Simulation summary

[PET-OMat-S (machine-learned potential)] trigonal Al2In2As3N (No. 156): formation energy = -0.22 eV per atom
[MS2] tetragonal GaNaSe2 (No. 140) (remark: doubtful: it includes the strain energy of another functional's geometry): formation energy = -0.89 eV per atom
[DFT-PBE] rhombohedral GaAl3Sc4O12 (No. 146) (remark: doubtful: it includes the strain energy of another functional's geometry): formation energy = -3.03 eV per atom
[PET-OMat-S+D3(BJ) (machine-learned potential)] tetragonal lithium tetraselenophosphate (Li3PSe4) (No. 121): formation energy = -0.77 eV per atom
[PBE+D3(BJ)] monoclinic SnPb3O4 (No. 6): formation energy = -1.18 eV per atom
[DFT-PBEsol] tetragonal Sn2Pb2TeSe3 (No. 139): formation energy = -0.42 eV per atom
[PET-OMAD-S+D3(BJ) (machine-learned potential)] monoclinic SnHfS2Se2 (No. 6), two-dimensional crystal, 1 layer: formation energy = -0.81 eV per atom
[MACE-MPA-0 (machine-learned potential)] cubic Ge7C (No. 215): formation energy = 0.26 eV per atom
[PBE+D3(BJ)] orthorhombic Ga2InSb3 (No. 44) (remark: doubtful: it includes the strain energy of another functional's geometry): formation energy = -0.07 eV per atom
[SevenNet-0 (machine-learned potential)] tetragonal Sn2LaNaO6 (No. 121): formation energy = -2.12 eV per atom
[DFT-PBE] trigonal Ag6Sc3Na3AsP5 (No. 143): formation energy = -0.55 eV per atom
[DFT-PBEsol] MoPt2-type Pt2V: formation energy = -0.58 eV per atom; vs measured: formation enthalpy = -111.6 kJ/mol, or -0.3856 eV/atom (direct synthesis calorimetry at 1473 K)
[DFT (LDA)] orthorhombic NiIrSi2 (No. 31) (remark: doubtful: it includes the strain energy of another functional's geometry): formation energy = -0.67 eV per atom
[DFT-r2SCAN] calcite (calcium carbonate) (remark: doubtful: it includes the strain energy of another functional's geometry): formation energy = -2.44 eV per atom; vs measured: formation enthalpy = -1206.9 kJ/mol (calcite)
[DFT-PBE] mohite (dicopper tin trisulfide) (remark: doubtful: it includes the strain energy of another functional's geometry): formation energy = -0.28 eV per atom; vs measured: formation enthalpy = -264 kJ/mol (from its formation enthalpy from sulphides)
[rSCAN] tetragonal lithium hexafluoroplatinate(IV) (Li2PtF6) (No. 136) (remark: doubtful: it includes the strain energy of another functional's geometry): formation energy = -2.36 eV per atom
[DFT-r2SCAN] tetragonal FeLaSi (No. 129): formation energy = -0.43 eV per atom
[DFT-PBE] orthorhombic V2TiHfO8 (No. 21) (remark: doubtful: it includes the strain energy of another functional's geometry): formation energy = -2.83 eV per atom
[DFT (LDA)] orthorhombic WNbTe4 (No. 31) (remark: doubtful: it includes the strain energy of another functional's geometry): formation energy = -0.29 eV per atom
[PBE+D3(BJ)] monoclinic TiHfSe2Te2 (No. 10), two-dimensional crystal, 1 layer: formation energy = -0.84 eV per atom
[SCAN] rhombohedral InCuGe2O6 (No. 146) (remark: doubtful: it includes the strain energy of another functional's geometry): formation energy = -1.59 eV per atom
[SCAN] ordered Al0.25Ga0.75Te, two-dimensional crystal (remark: doubtful: it includes the strain energy of another functional's geometry): formation energy = -0.29 eV per atom
[DFT (LDA)] 2H-vanadium ditelluride (remark: doubtful: it includes the strain energy of another functional's geometry): formation energy = -0.29 eV per atom
[DFT-r2SCAN] cubic Ni4CdZnO8 (No. 216) (remark: doubtful: it includes the strain energy of another functional's geometry): formation energy = -1.17 eV per atom